cubic MnSc4Se8Zn (space group F-43m); PET-OMat-S (machine-learned potential); bulk modulus 60 GPa
NaBeSb (space group P4/nmm); SevenNet-0 (machine-learned potential); bulk modulus 26 GPa
orthorhombic AsCaP (space group Pna2_1); HSE; calculated smallest direct gap 1.848 eV
trigonal CGa2GeTi4 (space group P-3m1); rMS-RPBEl (remark: doubtful: it includes the strain energy of another functional's geometry); formation energy -0.58 eV/atom
Ag3In2 (space group P-3m1); PET-OMat-S (machine-learned potential); bulk modulus 66 GPa
tetragonal CrN4Ti4 (space group I4/m), +1.2% isotropic strain within the (001) plane; HISS (remark: doubtful); energy relative to the unstrained cell 4.018 meV/atom; mean in-plane stress, positive in tension 5.226 GPa
monoclinic B5N2Sb3 (space group Cm); r²SCAN; density of states within about 0.2 eV of the Fermi level 0.092 states/eV per atom
orthorhombic KO3Ta (space group Pnma), at a pressure of 3 GPa; HSE; calculated band gap 3.43 eV; vs expt.: KO3Ta (Pm-3m) at ambient pressure: band gap = 3.5 eV (powder, diffuse reflectance)
orthorhombic PbSe (space group Cmcm); rev-vdW-DF2; mean electron effective mass 0.12 m_e; vs expt.: PbSe (Fm-3m): electron mass = 0.3 m_e (density-of-states)
orthorhombic Al2In3P3Sb2 (space group Imm2); TM; mean electron effective mass 0.13 m_e
orthorhombic MgPbSeTe (space group Pmn2_1); SCAN; formation energy -0.82 eV/atom
FeSi (space group P21/c), -0.8% uniaxial strain along [100]; GGA-PBEsol; density of states within about 0.2 eV of the Fermi level 0.880 states/eV per atom; spin polarisation near the Fermi level -19.90 %; largest spin moment on one atom 0.796 μB; energy relative to the unstrained cell 0.789 meV/atom; uniaxial stress, positive in tension -3.092 GPa
trigonal AlF6NiTl (space group P312), +3.6% isotropic strain within the (0001) plane; r²SCAN (remark: doubtful); hole mass (harmonic mean over directions) 9.092 m_e
hexagonal AlMnNb (space group P6_3/mmc), NSP calculation; rev-vdW-DF2 (remark: doubtful: it includes the strain energy of another functional's geometry); energy relative to the ferromagnetic start 309.2 meV per Mn atom
CdGaPSe (space group R3m); PET-OMat-S (machine-learned potential); formation energy -0.44 eV/atom
Ti2Br3ClI2 (space group Pm), +3% shear strain between [001] and [010]; HSE06+D3; calculated smallest direct gap 1.595 eV; energy relative to the unstrained cell 0.309 meV/atom; shear stress 0.104 GPa
orthorhombic CuGaScTe4 (space group P222); LAK; density of states within about 0.2 eV of the Fermi level 0.605 states/eV per atom
AgBiBr6Cs2 double perovskite, at a pressure of 3 GPa; GGA-PBEsol; hole mass (harmonic mean over directions) 0.294 m_e
tetragonal As4Be2PbSn (space group I-4), at a pressure of 2 GPa; GGA-PBEsol; volume 21.8 Å³/atom
rhombohedral Ag3BiKRb2Sb (space group R3m); r²SCAN; formation energy -0.36 eV/atom
rhombohedral AsCuSeTe (space group R-3m); LDA (VWN) (remark: doubtful: the gap is so narrow that the bands may be crossed or inverted); calculated smallest direct gap 0.314 eV
beta-B2O3 (space group Cmc21); r²SCAN; volume 7.5 Å³/atom; vs expt.: B2O3 (P3121): volume = 9.05 Å³/atom (diffraction)
tetragonal Cu4MoPt5 (space group P4/mmm); HSE; density of states within about 0.2 eV of the Fermi level 0.445 states/eV per atom
monoclinic Fe4Mn (space group C2/m); MEAM (force field); shear modulus (Hill average) 81.11 GPa; Young's modulus (Hill average) 208.5 GPa; Poisson's ratio (Hill average) 0.285; longitudinal speed of sound in a polycrystal 5.876 km/s; transverse speed of sound in a polycrystal 3.221 km/s; elastic Debye temperature 469.3 K
Na2CuBi3ZrS8 (space group C2/m); PET-OMat-S (machine-learned potential) (remark: without LO-TO splitting); highest zone-center phonon frequency 291 cm-1
Ni4AgSe8 (space group F-43m), +2.4% uniaxial strain along [111], other dimensions held; DFT-LDA; density of states within about 0.4 eV of the Fermi level 0.633 states/eV per atom
monoclinic Ag2FeO4Zn (space group P2/m), uud spin arrangement; HSE; largest spin moment on one atom 2.062 μB
C11b Cr2Al (space group I4/mmm), -1% uniaxial strain along [100]; HSE12; calculated band gap 0.00 eV
triclinic C6H8O4 (space group P1), at a pressure of 4 GPa; MVS (remark: doubtful); mean electron effective mass 2.36 m_e
tetragonal Pt2Ta3TiV2 (space group I4mm); r²SCAN; volume 15.9 Å³/atom
Zr5NbSi4 (space group P4/m); mBEEF; reflectance at 589 nm 49.91 %; refractive index at 589 nm 3.236; extinction coefficient at 589 nm 2.810; refractive index at 193 nm 2.164; extinction coefficient at 193 nm 2.471
spinel CdIn2O4 (space group Fd-3m); r²SCAN; calculated band gap 1.53 eV